When Tl$_2$PdAs$_2$Se$_5$ (C2/c, monoclinic) is calculated with r2SCAN+rVV10, the mass density is 6.36 g cm⁻³, the E$_{hull}$ (compound itself excluded from the hull) is 69 meV per atom and the E$_{coh}$ is 3.13 eV/atom.
We ran r2SCAN+rVV10 on Lu$_2$PSe (I4$_1$/amd, tetragonal) and found that its current spin polarization (I$_{maj}$ − I$_{min}$)/(I$_{maj}$ + I$_{min}$) is 0.00 %, its RMS Fermi velocity v$_F$,rms is 8.33 10⁵ m/s, its minimum plasma frequency over all directions is 4.03 eV, its ρ$_{0λ}$ is 18.3 10⁻¹⁶ Ω m², its minimum ρλ over the transport axes is 16.2 10⁻¹⁶ Ω m² and its resistivity–mean free path product along the least favorable axis is 24.4 10⁻¹⁶ Ω m².
When a (201) slab of HoScMg (Pnma, orthorhombic) is calculated with DFT-PBEsol, the specific surface energy is 1.15 J/m2.
We ran DFT-r2SCAN on CoGe (Pnma, orthorhombic) and found that its volume per atom is 13.1 Å³/atom.
We ran DFT-r2SCAN on a (10-17) slab of SnBiPSe (R3m, rhombohedral) and found that its specific surface energy is 0.33 J/m2.
When the (101) surface of Os2GeP2S (Pm) is calculated with DFT-r2SCAN (remark: may be polar), the specific surface energy is 1.66 J/m2.
When BaMnSnBi (I4/mmm, tetragonal) is calculated with r2SCAN+rVV10, the max. atomic moment is 4.24 μB, the volume magnetization μ$_{0M}$ is 0.00 T, the spin polarization ratio at the Fermi energy (absolute value) is 0.00 % and the FM stabilisation energy against the most favourable competing order is -286 meV per magnetic atom.
When CsGaP2 (P21/c) is calculated with DFT-r2SCAN, the shear modulus G is 17 GPa and the modulus of elasticity is 45 GPa.
When In$_2$SbTe$_4$ (R-3m, rhombohedral) is calculated with optB86b-vdW, the calculated electronic band gap is 0.00 eV.
When KNaLiP$_7$ (P-1, triclinic) is calculated with DFT-r2SCAN, the E$_{form}$ is -0.44 eV/atom.
We ran DFT-HSE06 on MnSi$_4$P$_5$ (P1, triclinic) and found that its calculated direct band gap is 1.24 eV.
Measurements on AgSCN (C2/c) find a band gap of 3.4 eV (powder, nanostructure, diffuse reflectance). We ran DFT-HSE06 on orthorhombic AgSCN and found that its calculated electronic band gap is 3.55 eV.
We ran DFT-r2SCAN on Tl$_2$BeSiS$_4$ (C2, monoclinic) and found that its E$_{form}$ is -0.80 eV/atom.
We ran r2SCAN+rVV10 on SrIrAs (P4/nmm, tetragonal) and found that its magnetization M is 0.00 μB/atom.
When LiAuGa$_2$Te$_4$ (I-42m, tetragonal) (temperature: 300) is calculated with r2SCAN+rVV10, the κ$_L$ along the highest-κ direction at 300 K (r2SCAN, BTE) is 1.02 W/mK, the κ$_L$ (avg., isotopically pure, 300 K, r2SCAN-BTE) is 0.84 W/mK, the four-phonon scattering fraction for heat-carrying modes at 300 K from the Boltzmann transport equation with r2SCAN is 26.0 %, the phonon mean free path at which the normalized cumulative κ$_L$ reaches 0.5 (BTE with r2SCAN, T = 300 K) is 8.3 nm, the lattice contribution to the thermal conductivity along a at 300 K (Boltzmann transport, r2SCAN functional) is 1.02 W/mK and the lattice thermal cond. κ$_{latt}$ ∥ b (T = 300 K, r2SCAN, Boltzmann eq.) is 1.02 W/mK.
When ZnAlON (I212121) is calculated with r2SCANh (remark: without LO-TO splitting), the highest Γ-point phonon frequency is 795 1/cm.